Simulation summary

Task: estimate the r²SCAN result for CaAg<sub>2</sub>Ga in Pnma, no. 62.
Answer: G-modulus 23 GPa and modulus of elasticity 61 GPa

Task: estimate the r²SCAN result for a (151) slab of Mg<sub>2</sub>ZrIn<sub>3</sub> in Cmmm, no. 65.
Answer: vacuum work function 3.8 eV

Q: What does r²SCAN give for cubic perovskite SrNbO3 in Pm-3m?
A: The energy width ΔE of the transparent range above the lowest plasmon resonance is 0.52 eV, the energy width of the hyperbolic regime is 0.00 eV, the metric chroma (C*) is 86, the perceptual lightness L* is 67, the colour coordinate a* is 47 and the CIE b* is 71.

Q: What does r²SCAN give for lithium metaantimonate (LiSbO<sub>3</sub>) in R-3, no. 148?
A: The G-modulus is 27 GPa and the modulus of elasticity is 72 GPa.

Q: What does r²SCAN give for the (100) surface of Ba3LaO4 in C2/m?
A: The specific surface energy is 0.4 J/m2.

Task: estimate the r2SCAN, at 300 K with vibrations result for Hf<sub>3</sub>Nb<sub>2</sub>Ga<sub>3</sub> in P6<sub>3</sub>/mcm, no. 193.
Answer: V(300 K) from r2SCAN with phonon contributions 18.50 Å3/atom
As measured, Hf3Nb2Ga3 (P63/mcm) has a volume of 18.30 Å³/atom (diffraction).

Task: estimate the a fit to the RPA's screening (on r2SCAN's bands) result for tetragonal NaGaTe2 in I4/mcm, No. 140.
Answer: inverse screening length μ 1.13 Å⁻¹

Task: estimate the HSE06 result for NaInGeSe4 in I-4.
Answer: calculated minimum direct band gap 2.68 eV

Q: What does r2SCAN+rVV10, from the optical spectrum give for Pd12Cu6Sb in R-3?
A: The free-carrier plasma energy is 3.80 eV.

Task: estimate the AMSET without the carriers' screening of phonons (r2SCAN's bands fitted to HSE06's, with spin-orbit coupling) result for RuAsTe in P21/c.
Answer: relative contribution of polar optical phonons to electron scattering in the pure crystal at 600 K 91 %, n-type power factor anisotropy at 600 K (AMSET, best-axis peak over worst-axis value at the same doping) 1.7, maximum n-type power factor along the best axis at 600 K (AMSET) 44.4 μW/(cm K²), electrical conductivity σ calculated with AMSET for 10¹⁹ cm⁻³ electron doping at 600 K 40 S/cm and electron drift mobility μ computed using AMSET at a carrier density of 10¹⁹ cm⁻³ and 600 K 25 cm²/(V s)

Q: What does strained cells' stresses (r2SCAN+rVV10) give for K2GeP2 in Ibam?
A: The longitudinal elastic constant c<sub>l</sub> (input to AMSET) is 45 GPa.

Task: estimate the Meep, on r2SCAN+rVV10 with the gap of HSE06 result for cassiterite (tin(IV) oxide).
Answer: flat-lens zone efficiency at λ = 532 nm 24.3 %

Q: What does r²SCAN give for the (100) surface of PtAlO4 in I41md?
A: The vacuum work function is 7.1 eV.

Q: What does r2SCAN+DMFT at 600 K with a fixed double counting give for V<sub>3</sub>Mn<sub>3</sub>Si<sub>2</sub> in R32, no. 155 (remark: with mostly assumed scattering)?
A: The paramagnetic-state electron thermal conductivity at 600 K from dynamical mean-field theory is 28.2 W/m-K.

Task: estimate the PBEsol result for Y<sub>2</sub>Ge in Cmcm, no. 63.
Answer: net magnetization 0.0 μ_B/atom

Q: What does r2SCAN, harmonic give for SrZrGeO<sub>5</sub> in C2/c, no. 15 (element: Sr)?
A: The one-dimensional root-mean-square displacement of strontium at 298 K from r2SCAN is 0.122 Å.

Q: What does Meep, on r2SCAN with the gap of HSE06 give for La<sub>2</sub>ZnFeO<sub>6</sub> in C2/m, no. 12?
A: The extinction ratio of the wire grid at 193 nm is 15.6 dB and the wire-grid polarizer transmittance at 193 nm is 43 %.

Task: estimate the OFR2 result for CoAl<sub>6</sub>Ge<sub>2</sub> in P-62m, no. 189.
Answer: calculated density 4.31 g/cc and density of states at the Fermi energy 0.18 per eV per atom

Task: estimate the evGW0 from r2SCAN result for ZnGeAsP in I2<sub>1</sub>2<sub>1</sub>2<sub>1</sub>, no. 24.
Answer: evGW0 direct band gap 1.74 eV

Q: What does r²SCAN give for a (001) slab of ReNi in P4/mmm, no. 123?
A: The vacuum work function is 4.2 eV.

Q: What does r2SCAN+rVV10 give for SrBiSe<sub>2</sub>F in P4/nmm, no. 129?
A: The E<sub>f</sub> is -2.0 eV per atom.

Task: estimate the PBE0 result for magnesium aluminium oxide spinel.
Answer: net magnetization 0.0 μ_B/atom

Q: What does r2SCAN+rVV10 give for the (110) surface of In2GeS in I-42d?
A: The VBM depth below vacuum is 5.0 eV.

Q: What does HSE06 give for ordered Cd<sub>0.5</sub>Zn<sub>0.5</sub>Sb in P2<sub>1</sub>2<sub>1</sub>2<sub>1</sub>, no. 19?
A: The calculated minimum direct band gap is 0.75 eV.